DFT results

Calculations on GeO2 (I4/mmm, No. 139) with MACE-MPA-0 (machine-learned potential) yield a volume of 14.4 Å³/atom. As measured, GeO2 (P42/mnm) has a volume of 9.26 Å³/atom (diffraction).
With GGA-PBEsol, we obtain for Ti5NiBPbSi (Pm, No. 6) a volume of 14.8 Å³/atom.
Calculations on NiO (Fm-3m, No. 225) with PET-OMAD-S (machine-learned potential) yield a volume of 8.6 Å³/atom. In experiments on it, the volume is 9.08 Å³/atom (diffraction).
Calculations on BeCdSn2P4 (I-4, No. 82) with r2SCAN meta-GGA yield a volume of 22.5 Å³/atom.
Calculations on WN (P63mc, No. 186) with PET-OMAD-S (machine-learned potential) yield a volume of 11.5 Å³/atom. Measurements on WN (P-6m2) find a volume of 10.23 Å³/atom (diffraction).
With GGA-PBE, we obtain for CaH2 (P42/mnm) a volume of 15.3 Å³/atom. Experimentally, CaH2 (Pnma) has a volume of 12.25 Å³/atom (150 K, diffraction).
Calculations on Ge5C3 (P-43m, No. 215) with GGA-PBE yield a volume of 14.8 Å³/atom.
With r2SCAN meta-GGA, we obtain for AlB2-type NbB2 a volume of 9.2 Å³/atom.